First-principles data

As measured, In0.5Al0.5P (alloy, F-43m) has a smallest direct gap of 2.69 eV (film, 5 K). HSE03 predicts that trigonal ordered In0.5Al0.5P (P3m1) has a calculated direct band gap of 2.114 eV.

PBE+D3(BJ) predicts that an atomically thin sheet of ordered In0.5Ga0.5Se (remark: doubtful) has an EA of 4.45 eV.

MS2 predicts that an atomically thin sheet of ordered MoSe1.75S0.25 (+1% biaxial strain in its plane) (remark: doubtful) has an EA of 4.01 eV.

LDA gives hexagonal MoPb2 (P6422) (-2.25% uniaxial strain along [1-100]) a calculated electronic band gap of 0.00 eV.

LDA gives monoclinic Sn4Ge3Si5 (Cm) (+2% biaxial strain in the (010) plane) a N(E) within ~0.4 eV of EF of 0.075 states/eV per atom, a strain energy Es of 8.183 meV atom⁻¹ and a half-trace of the in-plane stress tensor (compression negative) of 2.430 GPa.

Experiment gives unstrained ZrNBr (Pmmn) a volume of 21.37 Å³/atom (diffraction). MACE-MPA-0+D3(BJ) (machine-learned potential) gives orthorhombic ZrNBr (zirconium nitride bromide) (Pmmn) (+0.8% biaxial strain in the (001) plane) a mean atomic volume of 21.3 Å3/atom.

revPBE predicts that cubic Ni2ZnGe (Fm-3m) has a formation enthalpy of -0.21 eV/atom.

r2SCAN predicts that tetragonal MgSnS2 (P4/nmm) has a directional harmonic mean hole mass ⟨1/mh*⟩⁻¹ of 1.173 m0.